First-principles data

Q: What does PBE give for Al2Nb (space group P6/mmm) (remark: doubtful: it includes the strain energy of another functional's geometry)?
A: The enthalpy of formation is -0.23 eV atom⁻¹.

Q: What does PBE give for Au2S3 (space group Fdd2) (remark: doubtful)?
A: The enthalpy of formation is 0.07 eV atom⁻¹.

Q: What does PBEsol give for Cu2SnWO6 (space group R-3)?
A: The density is 7.997 g/cm3, the nearest-neighbor distance averaged over all atoms is 1.960 Å, the a-axis length is 5.213 Å, the unit-cell parameter c is 13.91 Å and the ⟨d_NN⟩ (Sn site, 6-fold coordination) is 2.069 Å.

Task: estimate the HSE06@PBE result for W3MoS2Se6 (space group P3m1).
Answer: calculated minimum direct band gap 1.689 eV

Q: What does AM05 give for antiperovskite Ca3PbO (space group Pm-3m)?
A: The atomic volume is 22.3 Å³ per atom.
Experimentally, it has a volume of 22.77 Å³/atom (diffraction).

Task: estimate the PBE result for TiWCP (space group R3m) (+2.4% biaxial strain in the (10-10) plane).
Answer: density of states within about 0.2 eV of the Fermi energy 0.551 states/eV per atom and average v_F 3.754 10⁵ m/s

Q: What does LDA give for Mg4SSe2Te (space group Amm2) (remark: without LO-TO splitting)?
A: The top zone-centre optical mode is 325 cm^-1.

Task: estimate the PBE result for SrCaHfBiO6 (space group F-43m).
Answer: calculated energy band gap 0.00 eV

Task: estimate the PET-OMat-S+D3(BJ) (machine-learned potential) result for RbOH (space group Cmcm) (ε_biax = -1% in the (001) plane).
Answer: atomic volume 16.8 Å³ per atom

Task: estimate the HSE06 result for LaSi2NbO8 (space group I-4m2).
Answer: calculated energy band gap 3.74 eV

Q: What does LDA give for Si6C5Ge (space group P3m1) (remark: doubtful)?
A: The density of states within about 0.4 eV of the Fermi energy is 0.150 states/eV per atom.

Task: estimate the LDA result for CaAl2HfO6 (space group P4/mmm).
Answer: reciprocal of the direction-averaged inverse hole effective mass 0.766 m_0

Q: What does PET-OMAD-S (machine-learned potential) give for LiGa2As2 (space group Cmmm)?
A: The atomic volume is 18.2 Å³ per atom.

Q: What does PBEsol give for Hf2ZrTiS8 (space group I-4)?
A: The density is 5.290 g/cm3, the nearest-neighbor distance averaged over all atoms is 2.419 Å, the a-axis length is 6.110 Å, the unit-cell parameter c is 12.66 Å and the average distance from the S site to its first coordination shell is 2.482 Å.

Task: estimate the PBE result for GaAlNP (space group Pmm2) (ε_biax = -1% in the (001) plane).
Answer: strain energy per atom 1.889 meV per atom and mean biaxial stress (tension positive) -1.691 GPa

Task: estimate the PBEsol result for cubic perovskite LaCoO3.
Answer: density of states within about 0.2 eV of the Fermi energy 0.823 states/eV per atom and spin polarization near the Fermi level -79.34 %

Task: estimate the PBE result for LiAgIn2S4 (space group I-4).
Answer: calculated energy band gap 1.24 eV

Q: What does rSCAN give for LiFeP (space group P4/nmm) (uniaxially strained by +3% along [001])?
A: The density of states within about 0.2 eV of the Fermi energy is 0.492 states/eV per atom.

Q: What does PBEsol give for Al5PAs4 (space group I-4) (ε_biax = -4.5% in the (001) plane) (remark: without LO-TO splitting)?
A: The top zone-centre optical mode is 438 cm^-1.

Task: estimate the GFN1-xTB (tight binding) result for wurtzite BAs (space group P63mc).
Answer: arithmetic mean of the Voigt and Reuss shear moduli 132.5 GPa, E_Hill 309.9 GPa, elastic stiffness constant C11 349.6 GPa, elastic stiffness constant C12 73.42 GPa, elastic stiffness constant C13 38.11 GPa and elastic stiffness constant C33 407.3 GPa
As measured, BAs (cubic, F-43m) has a Young's modulus of 388 GPa (single crystal). As measured, BAs (zincblende, F-43m) has a shear modulus of 128 GPa (single crystal, averaged).

Q: What does rVV10 give for SiSI2 (space group C2/m) (uniaxially strained by +3% along [010])?
A: The a-axis length is 14.78 Å, the cell length b is 3.751 Å, the unit-cell parameter c is 10.87 Å, the density is 4.010 g/cm3, the nearest-neighbor distance averaged over all atoms is 2.442 Å and the d_min(S–first shell) is 2.073 Å.

Task: estimate the PBEsol result for Hg2P3Cl (space group C2/c) (uniaxially strained by +1.6% along [100]).
Answer: longest Hg bond length in the first coordination shell 2.472 Å and average lateral strain -0.629 %

Q: What does PBEsol give for Cu4Sc3GaO8 (space group P-3m1)?
A: The enthalpy of formation is -2.15 eV atom⁻¹.

Q: What does rev-vdW-DF2 give for Ge4SSe3 (space group Pm) (biaxially strained by -2.4% in the (001) plane, cell otherwise fixed)?
A: The reciprocal of the direction-averaged inverse hole effective mass is 0.275 m_0, the strain energy per atom is 9.357 meV per atom and the mean biaxial stress (tension positive) is -2.803 GPa.